formula	symmetry	system	method	remark	result	expt.
YScIn2N4	Cm	+2% biaxial strain in the (100) plane, other dimensions held	r²SCAN	-	strain energy E_s 13.13 meV atom⁻¹; mean in-plane stress σ_∥ (positive = tensile) 8.181 GPa	-
W3Mo	Pm-3m	-	GGA-PBE	-	density of states N(E) averaged over approximately E_F ± 0.2 eV 1.258 states/eV per atom; average Fermi velocity 3.874 10⁵ m/s; isotropically averaged Drude plasma energy 7.708 eV; mean ρ_0 × λ over crystal directions 4.785 10⁻¹⁶ Ω m²	-
VB	Fm-3m	-2.25% [110] uniaxial strain, lateral dimensions fixed	DFT-LDA	-	mean nearest-neighbor separation 2.082 Å; minimum first-shell coordination distance d_min of B 2.082 Å; maximum distance from B to its first-shell neighbors 2.105 Å	-
LiInSn	P6_3/mmc	-	GGA-PBEsol	-	atomic volume 23.1 Å³/atom	LiInSn (F-43m): volume 24.80 Å³/atom (diffraction)
antiperovskite La3InN	Pm-3m	-	SevenNet-l3i5 (machine-learned potential)	without LO-TO splitting	highest-frequency Γ mode without LO–TO splitting 150 cm^-1	-
reidite (ZrSiO4)	I4_1/a	+0.5% (001) biaxial strain	GGA-PBE	-	calculated lowest direct band-gap energy E_dir 4.210 eV	-
NbAs	I4_1md	+3% uniaxial strain parallel to [100]	GGA-PBE	-	atomic volume 17.8 Å³/atom	unstrained NbAs (I41md): volume 17.39 Å³/atom (diffraction)
ordered Ga0.5Al0.5N	Cm	-	HSE06@PBE	-	calculated band gap E_g 4.05 eV	-
ordered Ge0.125Si0.875	Pmm2	-	r²SCAN	-	harmonic average of the effective mass of holes over crystal directions 0.206 mₑ	-
Zr2TiS6	C2/m	-	PET-OMat-S (machine-learned potential)	doubtful: it includes the strain energy of another functional's geometry	heat of formation -1.44 eV/atom	-
WSiC2	I-42d	-1% (001) biaxial strain	MACE-MPA-0 (machine-learned potential)	-	strain energy E_s 1.629 meV atom⁻¹; mean in-plane stress σ_∥ (positive = tensile) -2.220 GPa	-
In2GaScN4	I-4	+0.8% (100) biaxial strain	GGA-PBEsol	doubtful	harmonic average of the effective mass of holes over crystal directions 1.970 mₑ	-
Pb2MgSe2Te	P-3m1	+0.8% uniaxial strain parallel to [0001]	PET-MAD-S 1.6 (machine-learned potential)	-	atomic volume 28.2 Å³/atom	-
MnPSe3	R-3	shear strain of +3% between the [11-20] and [1-100] directions	DFT-LDA	-	magnetic moment per atom 0.00 μB per atom	-
Li3Cl2F	I4/mmm	-	SevenNet-0+D3(BJ) (machine-learned potential)	-	lowest optical phonon frequency at Γ (imaginary shown as negative) -222.3 cm^-1	-
NbCo6Ge6	P6/mmm	-	DFT-LDA	doubtful: it includes the strain energy of another functional's geometry	heat of formation -0.32 eV/atom	-